Q: What does CHGNet 0.3.0 (machine-learned potential) give for cubic K₂AgMnF₆ (#225)?
A: The atomic volume is 16.5 Å^3/atom.

Task: estimate the WC result for cubic BiSi₃ (#229) (biaxial ε∥ = -1%, (001) plane).
Answer: atomic volume 20.2 Å^3/atom

Q: What does PBEsol give for rhombohedral Ga₇AlN₂As₆ (#146)?
A: The atomic volume is 17.9 Å^3/atom.

Experiment gives SnSe2 (P-3m1) a volume of 25.73 Å³/atom (diffraction).
Task: estimate the optB88-vdW result for CdI2-type SnSe₂.
Answer: atomic volume 27.3 Å^3/atom

As measured, AgAlO2 (P63/mmc) has a volume of 11.09 Å³/atom (diffraction).
Task: estimate the LDA result for delafossite AgAlO₂ (#166).
Answer: atomic volume 10.1 Å^3/atom

Task: estimate the SevenNet-0 (machine-learned potential) result for SnGeSiO6 (Cc).
Answer: atomic volume 13.1 Å^3/atom

Q: What does LAK give for tetragonal HfTaNbC₃ (#107)?
A: The atomic volume is 11.9 Å^3/atom.

Task: estimate the PET-OMAD-S (machine-learned potential) result for rhombohedral GaB₁₂C₂ (#166).
Answer: atomic volume 7.8 Å^3/atom